SnSi3CGe3 in P3m1, No. 156 was studied in hybrid DFT (HSE06), where its min. optical phonon freq. at Γ (imag. as negative) equals 62.53 cm^-1.
CdZnSSe in R3m, No. 160 was studied in DFT (r2SCAN), where its min. optical phonon freq. at Γ (imag. as negative) equals 28.39 cm^-1.
Within DFT (PBEsol), HfZr4Ag in P4/mmm, No. 123 is found to have a min. optical phonon freq. at Γ (imag. as negative) of 56.65 cm^-1, a basal-plane ρ_e-ph at 300 K of 60.05 μΩ cm, a ρ_c (phonon-limited, 300 K) of 114.2 μΩ cm, a total EPC strength λ of 1.084 and a mean free path of electrons at 300 K of 2.243 nm.
BaCaIn2Al2Te8 in P422, No. 89 (-2% biaxial strain in the (001) plane) was studied in DFT (PBEsol), where its min. optical phonon freq. at Γ (imag. as negative) equals 38.70 cm^-1.
Within revPBE0+SOC, MgTiF6 in R-3 is found to have a min. optical phonon freq. at Γ (imag. as negative) of 39.67 cm^-1.
SrCu2Sn2 in C2/m was studied in hybrid DFT (HSE06), where its min. optical phonon freq. at Γ (imag. as negative) equals 92.98 cm^-1.
BeHgZnTe3 in Imm2, No. 44 was studied in PET-OMAD-S (machine-learned potential), where its min. optical phonon freq. at Γ (imag. as negative) equals 26.82 cm^-1, its directionally averaged lattice thermal conductivity κ_L at 300 K equals 2.212 W/mK and its directionally averaged lattice thermal conductivity at 300 K without isotope scattering equals 2.252 W/mK.
Within DFT (r2SCAN), CaMg2Sb2 in P-3m1, No. 164 (+1.5% uniaxial strain along [11-20]) is found to have a min. optical phonon freq. at Γ (imag. as negative) of 78.92 cm^-1, a directionally averaged lattice thermal conductivity κ_L at 300 K of 5.150 W/mK, a basal-plane (⊥ c) lattice thermal conductivity at T = 300 K of 5.357 W/mK, a c-axis lattice thermal conductivity at 300 K of 4.736 W/mK and a directionally averaged lattice thermal conductivity at 300 K without isotope scattering of 5.224 W/mK. When unstrained CaMg2Sb2 (P-3m1) is measured, the thermal conductivity is 4.55 W/(m K) (polycrystal, 295 K, laser flash).
MnIrPtAl in F-43m, No. 216 was studied in DFT (r2SCAN), where its min. optical phonon freq. at Γ (imag. as negative) equals 142.0 cm^-1.
Sn2Ge4SiC in Fmm2, No. 42 was studied in HSE03, where its min. optical phonon freq. at Γ (imag. as negative) equals 82.39 cm^-1.
Within DFT (PBEsol), Fe2CoPtNi2 in P4mm, No. 99 (-2.4% biaxial strain in the (110) plane) is found to have a min. optical phonon freq. at Γ (imag. as negative) of 80.27 cm^-1.
Within rVV10, CuBrCl in P21/m (on the lattice of AgBrCl) is found to have a min. optical phonon freq. at Γ (imag. as negative) of 38.37 cm^-1.
Within SevenNet-l3i5 (machine-learned potential), Ba3Au2Zn2As4 in P-3m1, No. 164 is found to have a min. optical phonon freq. at Γ (imag. as negative) of 28.49 cm^-1.
Within PET-OMat-S (machine-learned potential), AgCuCdSnSe4 in I-4 is found to have a min. optical phonon freq. at Γ (imag. as negative) of 34.43 cm^-1, a directionally averaged lattice thermal conductivity κ_L at 300 K of 1.805 W/mK, a basal-plane (⊥ c) lattice thermal conductivity at T = 300 K of 1.906 W/mK, a c-axis lattice thermal conductivity at 300 K of 1.603 W/mK and a directionally averaged lattice thermal conductivity at 300 K without isotope scattering of 1.813 W/mK.
Within MACE-MPA-0 (machine-learned potential), Li2AuCu3 in P4/mmm, No. 123 (on the lattice of Pd2AuCu3) is found to have a min. optical phonon freq. at Γ (imag. as negative) of 69.94 cm^-1.
TeAsF in P3m1, No. 156 was studied in BEEF-vdW, where its min. optical phonon freq. at Γ (imag. as negative) equals 10.65 cm^-1.